PBEsol+SOC predicts that bct elemental tin (space group I4/mmm, tetragonal) has a density of states within about 0.2 eV of the Fermi level of 0.515 states/eV per atom and a mean Fermi velocity of 15.31 10⁵ m/s.
HSE06@PBE gives a 2D form of ordered In₀.₅Ga₀.₅Se (uniaxial strain of +2% parallel to the shortest primitive vector) (remark: doubtful) an electron affinity of 4.17 eV.
Measurements on unstrained Pt3Zn (Pm-3m) find a volume of 14.75 Å³/atom (diffraction). DFT (PBE) predicts that L12 Pt₃Zn (space group Pm3̄m, cubic) (uniaxial strain ∥ [001]: +3%) has a volume of 15.3 Å³ per atom.
Experiment gives unstrained GaS (hexagonal (lamellar), P63/mmc) a density of 3.86 g/cm³. Experiment gives unstrained GaS (α, hexagonal, P63/mmc) a = 3.59, c = 15.44 Å. PBE+D3(BJ) predicts that beta-GaS (space group P63/mmc) (+3% biaxial strain in the (0001) plane) has a lattice constant a of 3.694 Å, a lattice constant c of 15.17 Å, a density of 3.770 g/cm³, a mean distance to the nearest neighbour of 2.372 Å, a shortest distance from Ga to its first shell of neighbours of 2.372 Å and a longest distance from Ga to its first shell of neighbours of 2.451 Å.
SCAN predicts that CaPbHfTiO6 (space group P-421m) has a hole mass (harmonic mean over directions) of 1.518 m_e.
DFT (LDA) predicts that S₄SnW (space group P6̄m2, hexagonal) has a volume of 19.0 Å³ per atom.
In experiments on HfMn6Sn6 (P6/mmm), a = 5.449, c = 8.977 Å (300 K, neutron powder diffraction). DFT (PBE) predicts that HfMn₆Sn₆ (space group P6/mmm, hexagonal) (antiferromagnetic order between adjacent (0001) planes) has a lattice constant a of 5.415 Å, a lattice constant c of 8.951 Å, a density of 8.917 g/cm³ and a mean distance to the nearest neighbour of 2.746 Å.
PET-MAD-S 1.6 (machine-learned potential) gives Al₃As₂Sb (space group P3m1, trigonal) (uniaxial strain ∥ [0001]: -1.5%) a lowest optical phonon at the zone centre (negative if imaginary) of 53.34 cm⁻¹.
r2SCAN+D3(BJ)-ATM gives In5AlSb4As2 (space group Cm) (remark: without LO-TO splitting) a highest zone-center phonon of 307 cm⁻¹.
DFT (PBEsol) gives K2NbBiO6 (space group R3) a volume of 16.2 Å³ per atom.
WC predicts that alpha-titanium (space group P6₃/mmc, hexagonal) (uniaxial strain ∥ [11̄00]: +1%) has a density of states within about 0.2 eV of the Fermi level of 1.105 states/eV per atom.
revPBE gives alpha-tungsten silicide (-0.5% equibiaxial strain in (100)) a lowest optical phonon at the zone centre (negative if imaginary) of 255.8 cm⁻¹.
DFT (PBE) gives InSb (space group P4/mmm) a density of states within about 0.2 eV of the Fermi level of 0.544 states/eV per atom and a mean Fermi velocity of 10.79 10⁵ m/s.
PBE+U gives Gd₃Mg₂Tl₂ (space group P6₃/mmc, hexagonal) a formation energy of -0.15 eV per atom.
DFT (PBE) gives C₃Ge₁₁ (space group Cm, monoclinic) (remark: doubtful: it includes the strain energy of another functional's geometry) a formation energy of 0.43 eV per atom.
DFT (r2SCAN) predicts that antiperovskite Cr₃GaN (space group Pm3̄m, cubic) has a volume of 11.0 Å³ per atom.
PET-MAD-S 1.6 (machine-learned potential) predicts that ordered Mg₀.₇₅Zn₀.₂₅O (space group Pmmm, orthorhombic) (uniaxial strain ∥ [100]: -3%) has an energy relative to the unstrained cell of 8.526 meV/atom and a uniaxial stress, positive in tension of -9.943 GPa.
PBE+D3(BJ) predicts that ordered Hf₀.₅Zr₀.₅Se₁.₂₅Te₀.₇₅ (space group Pm, monoclinic) has a lattice constant a of 9.098 Å, a lattice constant b of 3.768 Å, a lattice constant c of 9.105 Å, a density of 7.012 g/cm³, a mean distance to the nearest neighbour of 2.717 Å and a β of the conventional cell of 92.05 °.
Measurements on unstrained AgCl (Fm-3m) find an electron mass of 0.43 m_e (polaron mass, cyclotron resonance). DFT (LDA) predicts that rock-salt AgCl (space group Fm-3m) (+1.5% uniaxial strain along [110]) has an electron effective mass of 0.25 electron masses.
PET-OMat-S (machine-learned potential) predicts that GeSi2O6 (space group C2) (-1.2% uniaxial strain along [100]) has a volume of 13.5 Å³ per atom.
GFN1-xTB (tight binding) gives alpha-trisilicon tetranitride (space group P31c, trigonal) (-1.5% [0001] uniaxial strain, lateral dimensions fixed) an energy relative to the unstrained cell of 2.701 meV/atom and a uniaxial stress, positive in tension of -5.176 GPa.
DFT (PBE) gives ordered KCd₀.₅Hg₀.₅Cl₃ (space group P4/mmm, tetragonal) a hole mass (harmonic mean over directions) of 0.535 m_e.
DFT (PBEsol) predicts that AlIn₂Sb₃ (space group P3̄m1, trigonal) has a formation energy of 0.01 eV per atom.
PBE+D4 gives a sheet of Bi2InSbSe6 a formation energy of -0.32 eV per atom.